DFT results

double perovskite WCa3O6, +1.6% biaxial strain in (001), no Poisson relaxation; DFT-PBE; calculated energy band gap: 3.1 eV; vs experiment: unstrained WCa3O6 (P21/c): band gap = 3.6 eV (powder, diffuse reflectance)
SnIn2MgO6 (P-6m2); DFT-PBE; V/N: 13 A^3/atom
SnTiBa2O6 (Fm-3m); DFT (LDA) (remark: without LO-TO splitting); highest Γ-point phonon frequency: 765 cm-1
chalcopyrite SnMgAs2; HSE06@PBE; calculated energy band gap: 1.2 eV
SnTiBiNaO6 (R3), -1% strain applied along the [11-20] axis; DFT-PBEsol; energy difference ΔE with respect to the unstrained lattice: 0.746 meV/atom; stress along the uniaxial loading direction (positive for tension): -1.786 GPa
AsCuS2 (P3m1); PET-OMAD-S (machine-learned potential); bulk modulus B: 90 GPa
TaWN2 (Pmm2); DFT-PBE; V/N: 11 A^3/atom
Ag (Fm-3m); vdW-DF; V/N: 19 A^3/atom; vs experiment: volume = 17.05 Å³/atom (293 K, diffraction)
CoFe (P-6m2), -1.5% biaxial strain in the (0001) plane; SevenNet-l3i5 (machine-learned potential); energy difference ΔE with respect to the unstrained lattice: 8.383 meV/atom; ⟨σ∥⟩ (tension positive): -9.035 GPa
PbMg (Pmma); DFT-PBE (remark: doubtful); electronic density of states near the Fermi level (within about 0.2 eV): 0.403 states/eV per atom
ordered Ga0.75Al0.25P (Amm2), (001) in-plane biaxial strain of -0.75%; GW (G0W0@PBE); calculated direct band gap: 2.182 eV
ordered Hf0.6Zr0.4S2 (P-3m1); PBE+D3(BJ); conduction-band effective mass: 0.66 m_e
In2Ga2N3As (Pm); SCAN; calculated energy band gap: 0.0 eV
Hf2S (P63/mmc), at 4 GPa; PET-MAD-S 1.6 (machine-learned potential); softest optical mode frequency at q = 0 (negative if unstable): 72.37 cm-1
spinel Cr2HgS4; DFT-PBEsol; unit-cell parameter a: 10.17 angstrom; mass per unit volume: 5.469 g/cc; average nearest-neighbor distance: 2.400 angstrom; vs experiment: a = 10.237 Å (spinel), density = 5.32 g/cm³ (spinel)
Cd2SeTe (Pmn21); PBEsol+D3; V/N: 30 A^3/atom